Computed values

Formula & Symmetry & System & Functional & Result & experimental value \\
\hline
Al₄TeSe₂S & #156 & - & r²SCAN+D3(BJ) & c33 31.63 GPa; c44 8.51 GPa; Poisson's ratio (Hill) 0.240 & - \\
Al3P2As & P3m1 & - & r²SCAN+rVV10 & c33 173.2 GPa; c44 43.43 GPa; Poisson's ratio (Hill) 0.262; empirically predicted hardness HV 7.450 GPa; polycrystalline P-wave velocity 7.328 km s⁻¹; aggregate shear-wave velocity VS 4.160 km s⁻¹ & - \\
h-BN & P63/mmc & - & rev-vdW-DF2 & c33 36.21 GPa; c44 3.93 GPa & C33 = 27 GPa (hexagonal layered, inelastic x-ray scattering), C44 = 7.7 GPa (hexagonal layered, inelastic x-ray scattering) \\
SnSSe & #164 & same cell size and shape as ZrSSe & PBE+D3(BJ) & c33 42.45 GPa; c44 12.55 GPa; Poisson's ratio (Hill) 0.267 & - \\
ScInN₂ & #156 & - & GGA-PBEsol & c33 369.6 GPa; c44 96.94 GPa & - \\
MgI₂ (magnesium iodide) & #166 & - & r²SCAN+D4 & c33 18.11 GPa; c44 4.42 GPa; Poisson's ratio (Hill) 0.251 & - \\
SnGeSi₆ & #160 & - & DFT-LDA & c33 167.8 GPa; c44 48.78 GPa; Poisson's ratio (Hill) 0.236; empirically predicted hardness HV 8.062 GPa; polycrystalline P-wave velocity 6.696 km s⁻¹; aggregate shear-wave velocity VS 3.937 km s⁻¹ & - \\
WMoSe₂Te₂ & #187 & - & rVV10 & c33 53.28 GPa; c44 15.17 GPa; Poisson's ratio (Hill) 0.230 & - \\
2H-copper indium oxide & #194 & - & r²SCAN+D4 & c33 357.7 GPa; c44 17.98 GPa; Poisson's ratio (Hill) 0.374; polycrystalline P-wave velocity 5.513 km s⁻¹; aggregate shear-wave velocity VS 2.473 km s⁻¹; Debye temperature ΘD from the average sound velocity 348.2 K & - \\
Rb4GaVF12 & P-3m1 & - & r²SCAN+D3(BJ) & c33 24.73 GPa; c44 10.35 GPa & - \\
beta-magnesium arsenide & #164 & - & GGA-PBEsol & c33 94.93 GPa; c44 31.48 GPa; Poisson's ratio (Hill) 0.286; polycrystalline P-wave velocity 5.311 km s⁻¹; aggregate shear-wave velocity VS 2.909 km s⁻¹; Debye temperature ΘD from the average sound velocity 347.8 K & - \\
Ruddlesden-Popper strontium orthotitanate & #139 & - & WC & c33 251.5 GPa; c44 73.03 GPa & - \\
Ba2ZrSnO6 & P4/mmm & - & GGA-PBE & c33 265.1 GPa; c44 87.73 GPa & - \\
wurtzite magnesium telluride & - & - & GGA-PBE & c33 59.63 GPa; c44 11.74 GPa; Poisson's ratio (Hill) 0.355; polycrystalline P-wave velocity 3.799 km s⁻¹; aggregate shear-wave velocity VS 1.802 km s⁻¹; Debye temperature ΘD from the average sound velocity 185.2 K & - \\
Cu2ScGaO4 & P-3m1 & - & GGA-PBE & c33 395.6 GPa; c44 24.09 GPa; Poisson's ratio (Hill) 0.342; polycrystalline P-wave velocity 6.275 km s⁻¹; aggregate shear-wave velocity VS 3.072 km s⁻¹; Debye temperature ΘD from the average sound velocity 445.0 K & - \\
CdZnSe₂ & #160 & - & PBEsol+D3 & c33 103.1 GPa; c44 13.26 GPa; Poisson's ratio (Hill) 0.380; polycrystalline P-wave velocity 3.907 km s⁻¹; aggregate shear-wave velocity VS 1.722 km s⁻¹; Debye temperature ΘD from the average sound velocity 198.2 K & - \\
CdZnS2 & P3m1 & - & GGA-PBE & c33 110.3 GPa; c44 19.22 GPa; Poisson's ratio (Hill) 0.333; polycrystalline P-wave velocity 4.519 km s⁻¹; aggregate shear-wave velocity VS 2.262 km s⁻¹; Debye temperature ΘD from the average sound velocity 264.8 K & - \\
wurtzite gallium nitride & #186 & - & r²SCAN & c33 400.8 GPa; c44 98.01 GPa; Poisson's ratio (Hill) 0.257; empirically predicted hardness HV 17.26 GPa; polycrystalline P-wave velocity 7.560 km s⁻¹; aggregate shear-wave velocity VS 4.324 km s⁻¹ & C33 = 398 GPa (wurtzite), C44 = 105 GPa (298 K), Poisson's ratio = 0.255 (isotropic average of measured elastic constants), microindentation hardness = 10.2 GPa (wurtzite), longitudinal speed of sound = 7.8 km/s (from the single-crystal elastic constants), transverse speed of sound = 4.44 km/s (from the single-crystal elastic constants) \\
2H-silicon carbide & - & - & DFT-LDA & c33 577.4 GPa; c44 161.2 GPa; Poisson's ratio (Hill) 0.165; empirically predicted hardness HV 29.95 GPa; polycrystalline P-wave velocity 12.23 km s⁻¹; aggregate shear-wave velocity VS 7.751 km s⁻¹ & SiC (hexagonal, P63mc): Vickers hardness = 2500 kgf/mm² (load 50-1000 g); SiC (phase not stated): Poisson's ratio = 0.17 (ceramic grade SiC-1), longitudinal speed of sound = 12021 m/s (ceramic, direct sintered, density 3.147 g/cm3, ultrasonic), transverse speed of sound = 7485 m/s (ceramic) \\
PbSrSn2O6 & P4/mmm & - & r²SCAN & c33 313.6 GPa; c44 89.89 GPa; Poisson's ratio (Hill) 0.259; polycrystalline P-wave velocity 6.202 km s⁻¹; aggregate shear-wave velocity VS 3.538 km s⁻¹; Debye temperature ΘD from the average sound velocity 492.0 K & - \\
Tl (thallium) & #194 & - & GGA-PBEsol & c33 61.41 GPa; c44 9.68 GPa; Drude ħω_p (rms average over x, y and z) 7.802 eV; Drude plasma frequency for light polarized in the basal plane 7.306 eV; free-carrier plasma energy in the c direction 8.710 eV; ⟨ρλ⟩ (orientational average) 10.74 10⁻¹⁶ Ω m² & C33 = 54.9 GPa (hexagonal, single crystal, 298 K), C44 = 7.26 GPa (single crystal, 300 K) \\
GaBAs₂ & #156 & same cell size and shape as GaBP₂ & GGA-PBEsol & c33 369.1 GPa; c44 32.65 GPa; Poisson's ratio (Hill) 0.358; polycrystalline P-wave velocity 6.022 km s⁻¹; aggregate shear-wave velocity VS 2.832 km s⁻¹; Debye temperature ΘD from the average sound velocity 380.1 K & - \\
Sn & P63/mmc & - & r²SCAN & c33 90.04 GPa; c44 21.66 GPa; Poisson's ratio (Hill) 0.254; empirically predicted hardness HV 3.857 GPa; polycrystalline P-wave velocity 3.726 km s⁻¹; aggregate shear-wave velocity VS 2.140 km s⁻¹ & Sn (I41/amd): Poisson's ratio = 0.36, Vickers hardness = 5 kgf/mm² (typical value), transverse speed of sound = 1.67 km/s (298 K); Sn (phase not stated): longitudinal speed of sound = 3.32 km/s (plate (bulk) velocity) \\
Sc₃InN₄ & #166 & - & r²SCAN & c33 407.4 GPa; c44 117.3 GPa; Poisson's ratio (Hill) 0.226; polycrystalline P-wave velocity 8.477 km s⁻¹; aggregate shear-wave velocity VS 5.047 km s⁻¹; Debye temperature ΘD from the average sound velocity 731.1 K & - \\
SnSi₁₁ & #146 & - & DFT-LDA & c33 203.0 GPa; c44 44.60 GPa & - \\
Si₅Ge₃Sn₂ & #160 & - & DFT-LDA & c33 145.2 GPa; c44 34.11 GPa; Poisson's ratio (Hill) 0.284; empirically predicted hardness HV 5.460 GPa; polycrystalline P-wave velocity 5.216 km s⁻¹; aggregate shear-wave velocity VS 2.865 km s⁻¹ & - \\
Mg₂AsI & #160 & - & GGA-PBE & c33 12.57 GPa; c44 4.01 GPa; Poisson's ratio (Hill) 0.294; polycrystalline P-wave velocity 2.929 km s⁻¹; aggregate shear-wave velocity VS 1.583 km s⁻¹; Debye temperature ΘD from the average sound velocity 163.7 K & - \\
In₄TeSeS₂ & #156 & - & PBE+D3(BJ) & c33 34.53 GPa; c44 9.80 GPa; Poisson's ratio (Hill) 0.274 & - \\
WNbS3Se & P3m1 & - & GFN1-xTB (tight binding) & c33 91.56 GPa; c44 3.92 GPa; Poisson's ratio (Hill) 0.339 & - \\
2H-molybdenum ditelluride & #194 & pressure: 1 GPa & DFT-LDA & c33 68.74 GPa; c44 27.45 GPa & MoTe2 (P63/mmc) at ambient pressure: C33 = 54 GPa (Raman interlayer breathing mode frequencies), C44 = 25 GPa (Raman interlayer shear mode frequencies) \\
MgZnSi₂O₆ & #146 & - & GGA-PBEsol & c33 327.1 GPa; c44 66.10 GPa; Poisson's ratio (Hill) 0.283; polycrystalline P-wave velocity 8.675 km s⁻¹; aggregate shear-wave velocity VS 4.772 km s⁻¹; Debye temperature ΘD from the average sound velocity 763.0 K & - \\
SnGe & #166 & - & GGA-PBE & c33 84.47 GPa; c44 21.99 GPa & - \\